Calculated properties

compound & space group & system & theory & remark & result & measured \\
\hline
Cu$_3$ScIn$_2$O$_6$ & C2/m, monoclinic & - & LDA & - & compression modulus 151 GPa & - \\
YClBr2 & C2/m & +2.25% biaxial strain in the (001) plane & PET-MAD-S 1.6+D3(BJ) (machine-learned potential) & - & atomic volume 35 Å³/atom & - \\
BaHfBi2 & R-3m & - & rev-vdW-DF2 & - & N(E) within ~0.2 eV of E$_F$ 0.232 states/eV per atom; mean carrier speed at the Fermi energy 5.952 10⁵ m/s; Hill shear modulus 24.23 GPa; polycrystalline Young's modulus (Hill) 61.72 GPa; elastic stiffness c11 74.38 GPa; elastic stiffness c12 22.57 GPa & - \\
KNa$_2$POS$_3$ & Cm, monoclinic & +3% biaxial strain in the (001) plane & r2SCAN & without LO-TO splitting & ω$_{max}$(Γ) 1023 1/cm & - \\
MnP-type NiGe & - & +2% uniaxial strain along [001] & HSE06 & - & calculated electronic band gap 0.0 eV & - \\
Zn2AsBr & P-4m2 & on the lattice of Zn2PBr & PBEsol & - & calculated electronic band gap 1.0 eV & - \\
In$_2$GaAl$_2$Sb$_5$ & Imm2, orthorhombic & - & evGW@r2SCAN & - & calculated electronic band gap 1.2 eV & - \\
ZrSe2 & R-3m & -1.5% biaxial strain in the (0001) plane & HSE06+D3 & - & unit-cell parameter a 3.720 Å; c-axis lattice parameter 19.59 Å; crystallographic density D$_x$ 5.288 g/cm³; average nearest-neighbor distance ⟨d$_{NN}$⟩ 2.672 Å; distance from zirconium to the closest atom in its first coordination shell 2.672 Å; distance from zirconium to the furthest atom in its first coordination sphere 2.672 Å & unstrained ZrSe2 (P-3m1): density 5.47 g/cm³ \\
Ag$_2$Cd$_2$I$_3$Cl$_3$ & Cm, monoclinic & - & r2SCAN & - & atomic volume 30 Å³/atom & - \\
CeTeCl & P4/nmm, tetragonal & - & r2SCAN & - & atomic volume 28 Å³/atom & - \\
NbWO4 & Pm & - & r2SCAN+D3(BJ) & - & crystallographic density D$_x$ 7.970 g/cm³; average nearest-neighbor distance ⟨d$_{NN}$⟩ 2.023 Å; average bond length from Nb to its 6 closest atoms 2.074 Å; average bond length from W to its 6 closest atoms 2.023 Å & - \\
Ta3V3N4 & P4mm & - & HSE06 & - & N(E) within ~0.2 eV of E$_F$ 0.285 states/eV per atom & - \\
ordered Hg$_{0.75}$Zn$_{0.25}$Se & R3m, rhombohedral & - & vdW-DF3-opt2 & - & atomic volume 28 Å³/atom & - \\
KLuO$_2$ & P6$_3$/mmc, hexagonal & - & LDA & - & elastic stiffness c13 43.69 GPa; elastic stiffness c33 183.7 GPa; elastic stiffness c44 41.41 GPa; polycrystalline Poisson's ratio ν (Hill average) 0.250; isotropic aggregate V$_P$ 5.130 km/s; transverse acoustic velocity v$_T$ in polycrystalline form 2.960 km/s & - \\
TaSi & I41md & on the lattice of TaAs & TM & - & N(E) within ~0.2 eV of E$_F$ 0.873 states/eV per atom; mean carrier speed at the Fermi energy 2.343 10⁵ m/s & - \\
TiO & P-62m, hexagonal & -1.6% biaxial strain in the (10-10) plane & r2SCAN & - & N(E) within ~0.2 eV of E$_F$ 0.107 states/eV per atom; strain energy E$_s$ 7.966 meV/atom; average in-plane stress (tensile positive) -7.834 GPa & - \\
SrAl$_2$S$_4$ & I422, tetragonal & - & LDA & - & frequency of the lowest Γ-point optical mode (negative values denote imaginary frequencies) 65.00 1/cm & - \\
RhTeS$_2$ & C2/m, monoclinic & - & HISS & - & N(E) within ~0.4 eV of E$_F$ 0.223 states/eV per atom & - \\
TmBi$_2$S$_4$Br & P4/mmm, tetragonal & - & PBEsol & - & crystallographic density D$_x$ 6.546 g/cm³; average nearest-neighbor distance ⟨d$_{NN}$⟩ 2.820 Å; unit-cell parameter a 4.566 Å; c-axis lattice parameter 9.676 Å; mean S-site bond distance (CN = 4) 2.742 Å & - \\
AgCu$_8$ & I4/mmm, tetragonal & - & r2SCAN & - & unit-cell parameter a 2.644 Å; c-axis lattice parameter 31.21 Å; crystallographic density D$_x$ 9.378 g/cm³; average nearest-neighbor distance ⟨d$_{NN}$⟩ 2.515 Å; distance from silver to the closest atom in its first coordination shell 2.644 Å; distance from silver to the furthest atom in its first coordination sphere 2.737 Å & - \\
cubic AlP & - & +1.2% uniaxial strain along [111] & LC-ωPBE & - & calculated electronic band gap 6.7 eV & unstrained AlP (F-43m): band gap 2.45 eV (300 K, indirect absorption edge) \\
YAlO$_3$ perovskite & - & +1.2% uniaxial strain along [100] & r2SCAN+D3(BJ) & - & ε(0) 16 & unstrained YAlO3 (Pnma): static permittivity 16 (298 K) \\
Sc$_3$Co$_2$Ga & P4/mmm, tetragonal & - & PBEsol & doubtful & electron spin polarization in an energy window around E$_F$ 27.23 % & - \\
rock-salt InSe & Fm-3m & +2.25% biaxial strain in the (001) plane, other dimensions held & vdW-DF3-opt2 & - & frequency of the lowest Γ-point optical mode (negative values denote imaginary frequencies) 66.79 1/cm & - \\
MoCr$_7$ & I4/mmm, tetragonal & +2% biaxial strain in the (001) plane & r2SCAN & - & N(E) within ~0.2 eV of E$_F$ 0.638 states/eV per atom; strain energy E$_s$ 16.45 meV/atom; average in-plane stress (tensile positive) 10.74 GPa & - \\
PdCuAl$_2$ & Fm-3m, cubic & - & PBEsol & - & enthalpy of formation -0.6 eV/atom & - \\
LuTiAl$_6$ & P-6m2, hexagonal & - & r2SCAN & - & calculated electronic band gap 0.0 eV & - \\
SbGa$_3$N$_3$As & Cm, monoclinic & - & r2SCAN+SOC & - & calculated electronic band gap 0.4 eV & - \\
Ga$_5$P$_3$AsSb & R3m, rhombohedral & - & HSE06 & - & calculated electronic band gap 0.6 eV & - \\
Na$_2$Sc$_2$S$_3$Te & C2, monoclinic & - & PBEsol & doubtful & electron band mass 2.37 m₀ & - \\
SnPtS$_2$Se$_2$ & C2/m, monoclinic & - & r2SCAN+rVV10 & - & calculated direct band gap 1.185 eV & - \\
Ta4Zr3TiSi4 & C2/m & - & PBEsol & - & isotropic aggregate V$_P$ 5.155 km/s; transverse acoustic velocity v$_T$ in polycrystalline form 2.597 km/s; Debye characteristic temperature from elastic data 339.1 K & - \\